Simulation summary

Q: What does r2SCANh give for triclinic MgBe7Ge8As4P12 (P1)?
A: The computed band gap is 1.59 eV.

Q: What does HSE06 give for orthorhombic RbAlO2 (rubidium aluminate) (Pbca)?
A: The computed band gap is 5.70 eV.

Task: estimate the G0W0 with spin-orbit coupling result for trigonal BiSiTe3 (P-31m).
Answer: computed band gap 0.62 eV
Measurements on BiSiTe3 (R-3) find a band gap of 0.25 eV (infrared absorption edge).

Q: What does HSE06 give for monoclinic Cd4SiS6 (Cc)?
A: The computed band gap is 2.58 eV.
As measured, it has a band gap of 2.75 eV (monoclinic).

Task: estimate the HSE06+D3 result for kesterite-type Cu2ZnGeTe4.
Answer: computed band gap 0.72 eV

Task: estimate the r2SCAN result for orthorhombic Er5Sc2Pd2Sn2 (Imm2) (spin-paired calculation) (remark: 4f levels left out).
Answer: computed band gap 0.00 eV

Q: What does DD-r2SCANH with spin-orbit coupling give for orthorhombic CaGa2Te4 (Cccm)?
A: The computed band gap is 1.03 eV.

Task: estimate the PBE0 result for triclinic Pb8Ge7VF48 (P-1).
Answer: computed band gap 4.37 eV

Task: estimate the HSE06 result for double perovskite NaLa2RuO6.
Answer: computed band gap 2.73 eV

Q: What does HSE06 give for hexagonal Al3BC3 (P6_3/mmc)?
A: The computed band gap is 2.63 eV.

Q: What does r2SCAN give for orthorhombic LiCoN (Pnma)?
A: The computed band gap is 0.21 eV.

Task: estimate the HSE06 result for orthorhombic Ca2Rh3Sn5 (Cmc2_1).
Answer: computed band gap 0.00 eV

Task: estimate the HSE06 result for Ho2V2O7 pyrochlore (remark: 4f levels left out).
Answer: computed band gap 2.04 eV

Task: estimate the r2SCAN+rVV10 result for cubic Bi13O20 (I23).
Answer: computed band gap 0.71 eV

Q: What does r2SCAN give for tetragonal NbSe4 (P4/mcc)?
A: The computed band gap is 0.00 eV.

Task: estimate the HSE06 result for triclinic Hf14ZrVO32 (P1).
Answer: computed band gap 3.14 eV